Simulation summary

orthorhombic lanthanum cobalt oxide (LaCoO₃) in Imma, orthorhombic
functional: AM05
calculated band gap: 0.0 eV
observed: LaCoO3 (perovskite, R-3c): band gap = 0.5 eV (low-spin state, t2g to eg gap)

orthorhombic ordered Cd₀.₄Zn₀.₆Se₀.₈Te₀.₂ in Imm2, orthorhombic
functional: vdW-DF3-opt1
calculated band gap: 0.4 eV

monoclinic ordered Sn₀.₅Si₀.₁₂₅Ge₀.₃₇₅ in Cm, monoclinic, +1% uniaxial strain along [001]
functional: SOGGA
calculated band gap: 0.0 eV

rhombohedral ordered BeMgSe₁.₅Te₀.₅ in R3m, rhombohedral, +1% uniaxial strain along [1-100]
functional: DD-RSH-CAM
calculated band gap: 2.6 eV

hexagonal Ba1 Bi1 Ca1 H1 in P6̄m2, hexagonal
functional: DD-RSH-CAM
calculated band gap: 1.2 eV

SrHg2In2 in I4/mmm
functional: HSE12s
calculated band gap: 0.0 eV

monoclinic Al2 As1 In1 P1 Sb1 in C2, monoclinic
functional: DFT-r2SCAN
calculated band gap: 1.0 eV

B19 TiPt in Pmma, orthorhombic
functional: HSE12s+SOC
calculated band gap: 0.0 eV

2H-silver aluminum oxide, +1.5% biaxial strain in the (11-20) plane, other dimensions held
functional: GAM
calculated band gap: 1.3 eV
observed: unstrained AgAlO2 (Pna21): band gap = 2.83 eV

trigonal Cs1 K2 Nb3 O9 in P3m1, trigonal
functional: DD-r2SCANH
calculated band gap: 4.6 eV

hexagonal Mo1 N1 Sc1 Sn1 in P6̄m2, hexagonal
functional: DFT-HSE06
calculated band gap: 0.0 eV

trigonal ordered ZnSe₀.₇₅Te₀.₂₅ in P3m1, trigonal
functional: DFT-HSE06
calculated band gap: 1.5 eV

rhombohedral Co1 Ir3 Sb4 Te4 in R3, rhombohedral
functional: DFT-r2SCAN
calculated band gap: 0.8 eV

Al5BN6 in P31m, +3% uniaxial strain along [0001]
functional: DFT-r2SCAN
calculated band gap: 5.1 eV

orthorhombic Si4 V1 W3 in Pmmm, orthorhombic
functional: DFT-HSE06
calculated band gap: 0.0 eV

cubic In2 N1 Ni6 in Fm3̄m, cubic
functional: HISS
calculated band gap: 0.0 eV

1T-zirconium(IV) sulfide
functional: evGW0@r2SCAN
calculated band gap: 1.9 eV
observed: band gap = 1.68 eV (n-type)

orthorhombic Ba2 Ga1 Ni3 in Pmm2, orthorhombic
functional: DFT-HSE06
calculated band gap: 0.0 eV

Ga3B4P7 in I-4m2, -3% biaxial strain in the (100) plane
functional: DFT-HSE06
calculated band gap: 0.5 eV

Ga2IBr in C2/m
functional: optPBE-vdW
calculated band gap: 0.3 eV

monoclinic Ge1 O8 P2 Sr1 in C2/m, monoclinic, -1% uniaxial strain along [010]
functional: RS-DDH
calculated band gap: 8.3 eV

Hf5BN4 in I4/m, at 3 GPa
functional: HSEsol
calculated band gap: 0.0 eV

trigonal Ga5 In1 Sb6 in P31m, trigonal
functional: ωB97X
calculated band gap: 4.5 eV

tetragonal ordered Mg₀.₅Cd₀.₅S in P4/mmm, tetragonal
functional: LAK
calculated band gap: 1.2 eV